DFT results

With PBEsol, we obtain for SrAu2In5 [C2/m] a density of 9.020 g/cm³, a mean distance to the nearest neighbour of 2.815 Å, a lattice constant a of 11.55 Å, a lattice constant b of 8.227 Å, a lattice constant c of 4.410 Å and a β of the conventional cell of 111.9 °.
With HSE06, we obtain for trigonal MnHgS₂ [P3m1] a density of 5.451 g/cm³, a mean distance to the nearest neighbour of 2.487 Å, a lattice constant a of 4.114 Å, a lattice constant c of 19.93 Å and a mean distance from the Mn site to its 4 nearest neighbours of 2.473 Å.
Calculations on tetragonal LaNi₂Si₂ [I4/mmm] with PBEsol yield a density of 6.535 g/cm³, a mean distance to the nearest neighbour of 2.487 Å, a lattice constant a of 4.072 Å, a lattice constant c of 9.577 Å and a mean distance from the La site to its 16 nearest neighbours of 3.146 Å. Experimentally, it has a = 4.112, c = 9.712 Å (polycrystal, Guinier powder X-ray diffraction).
Calculations on AgCNSe [Pnnm] with HSE06 yield a density of 3.658 g/cm³, a mean distance to the nearest neighbour of 1.590 Å, a lattice constant a of 7.470 Å, a lattice constant b of 11.60 Å, a lattice constant c of 4.458 Å and a mean distance from the Se site to its first shell of neighbours of 1.814 Å.
Calculations on orthorhombic SrPtH₄ [Immm] with r²SCAN yield a density of 6.435 g/cm³, a mean distance to the nearest neighbour of 1.811 Å, a lattice constant a of 4.240 Å, a lattice constant b of 4.934 Å, a lattice constant c of 7.074 Å and a mean distance from the Sr site to its 12 nearest neighbours of 2.710 Å.
With r²SCAN, we obtain for trigonal SrMgCdH₆ [P312] a density of 3.136 g/cm³, a mean distance to the nearest neighbour of 2.019 Å, a lattice constant a of 5.220 Å, a lattice constant c of 5.169 Å, a mean distance from Mg to its 6 nearest neighbours of 1.960 Å and a mean distance from Cd to its 6 nearest neighbours of 2.021 Å.
Calculations on hexagonal TiGe [P-6m2] with r²SCAN yield a density of 4.651 g/cm³, a mean distance to the nearest neighbour of 2.511 Å, a lattice constant a of 4.399 Å, a lattice constant c of 10.27 Å and a mean distance from the Ti site to its 4 nearest neighbours of 2.649 Å. In the lab, TiGe (orthorhombic, Pmm2) shows a density of 5.86 g/cm³.
With r²SCAN, we obtain for orthorhombic Ni₂PtAl₃ [Cmmm] a density of 8.574 g/cm³, a mean distance to the nearest neighbour of 2.502 Å, a lattice constant a of 4.124 Å, a lattice constant b of 12.32 Å, a lattice constant c of 3.000 Å and a mean distance from the Pt site to its 14 nearest neighbours of 2.732 Å.
Calculations on tetragonal Mn₂B [I4/mcm] with r²SCAN yield a density of 7.811 g/cm³, a mean distance to the nearest neighbour of 2.110 Å, a lattice constant a of 5.022 Å, a lattice constant c of 4.070 Å and a mean distance from the Mn site to its 15 nearest neighbours of 2.446 Å. Experimentally, Mn2B (I4/mcm) has a density of 7.19 g/cm³ (CuAl2 type, X-ray density, X-ray diffraction) and a = 5.149, c = 4.209 Å (tetragonal).
With r²SCAN, we obtain for Co3Ni2 [C2/m] a density of 9.189 g/cm³, a mean distance to the nearest neighbour of 2.441 Å, a lattice constant a of 7.713 Å, a lattice constant b of 3.533 Å, a lattice constant c of 5.457 Å and a β of the conventional cell of 134.4 °.
With r²SCAN, we obtain for tetragonal Sc₄Hf₂AlInC₂ [I4/mmm] a density of 6.421 g/cm³, a mean distance to the nearest neighbour of 2.434 Å, a lattice constant a of 6.357 Å, a lattice constant c of 8.994 Å, a mean distance from In to its 12 nearest neighbours of 3.179 Å and a mean distance from Al to its 12 nearest neighbours of 3.179 Å.
With HSE06, we obtain for Cs4Zn4AsP3 [Imm2] a density of 4.529 g/cm³, a mean distance to the nearest neighbour of 2.853 Å, a lattice constant a of 4.168 Å, a lattice constant b of 23.41 Å, a lattice constant c of 7.222 Å and a mean distance from P to its 3 nearest neighbours of 2.393 Å.
With PBEsol, we obtain for tetragonal BaCuGa [P4/nmm] (remark: doubtful) a density of 5.838 g/cm³ and a lattice constant c of 8.115 Å.
Calculations on stannite Cu₂CdGeS₄ with r²SCAN yield a density of 4.620 g/cm³, a mean distance to the nearest neighbour of 2.300 Å, a lattice constant a of 5.498 Å, a lattice constant c of 10.47 Å and a mean distance from the S site to its 4 nearest neighbours of 2.350 Å. Measurements on Cu2CdGeS4 (orthorhombic, Pmn21) find a density of 4.6 g/cm³ (calculated from X-ray cell).
With HSE06+D3, we obtain for rhombohedral MgAsSe₃ [R-3] a density of 4.416 g/cm³, a mean distance to the nearest neighbour of 2.392 Å, a lattice constant a of 6.482 Å, a lattice constant c of 20.84 Å and a mean distance from As to its 4 nearest neighbours of 2.327 Å.
With r²SCAN+rVV10, we obtain for tetragonal BeC₂ [P4₂/mnm] a density of 1.902 g/cm³, a mean distance to the nearest neighbour of 1.414 Å, a lattice constant a of 3.354 Å, a lattice constant c of 5.129 Å and a mean distance from the Be site to its 2 nearest neighbours of 1.748 Å.